Simulation summary

Mn<sub>6</sub>Zn<sub>7</sub> [R-3m] / DFT-r2SCAN (remark: not the ground state) / bulk modulus 92 GPa
HfRh [P4/mmm], on the lattice of TiRh / PET-OMat-S (machine-learned potential) / bulk modulus 329 GPa
Zn<sub>2</sub>In<sub>2</sub>S<sub>2</sub>Se<sub>3</sub> [P-3m1] / DFT (LDA) / bulk modulus 54 GPa
Ta<sub>2</sub>W<sub>3</sub>Mo<sub>2</sub> [R-3m] / EAM (force field) / bulk modulus 257 GPa
Mn<sub>2</sub>V<sub>3</sub>GaS<sub>8</sub> [R-3m] / DFT-r2SCAN (remark: not the ground state) / bulk modulus 86 GPa
Ru8Si [I4/mmm] / MACE-MPA-0 (machine-learned potential) / bulk modulus 269 GPa
W<sub>2</sub>AlC [P6<sub>3</sub>/mmc] / PET-MAD-S 1.6 (machine-learned potential) / bulk modulus 185 GPa
BeMg<sub>2</sub>Zn<sub>2</sub>SeTe<sub>4</sub> [Cm] / PET-OMat-S+D3(BJ) (machine-learned potential) / bulk modulus 47 GPa
Ge<sub>2</sub>SnSiO<sub>8</sub> [Pmmm] / MACE-MPA-0+D3(BJ) (machine-learned potential) / bulk modulus 219 GPa
Pt<sub>3</sub>Si [Pm-3m] / rev-vdW-DF2 / bulk modulus 240 GPa
Ba<sub>2</sub>CdSeO<sub>6</sub> [Fm-3m] / vdW-DF-cx / bulk modulus 114 GPa
Mn<sub>3</sub>Ge [Pm-3m] / DFT-r2SCAN (remark: doubtful) / bulk modulus 129 GPa; vs expt.: Mn3Ge (hexagonal, P63/mmc): bulk modulus = 66 GPa (resonant ultrasound spectroscopy)
Ir<sub>7</sub>Pd<sub>2</sub> [P-62m], same cell size and shape as Ni<sub>7</sub>Pd<sub>2</sub> / DFT-PBEsol / bulk modulus 844 GPa
cubic ZrC / DFT (LDA) / bulk modulus 247 GPa; vs expt.: bulk modulus = 214.2 GPa (NaCl type (B1), 298 K, sample density 6.118 g/cm3)
MnRhNiZn [Pmmm] / DFT-PBEsol / bulk modulus 189 GPa
ZrS2 [P63mc], on the lattice of ZrSe2 / HSE06+D3(BJ) / bulk modulus 22 GPa; vs expt.: ZrS2 (P-3m1): bulk modulus = 32.7 GPa (powder, synchrotron XRD without pressure medium)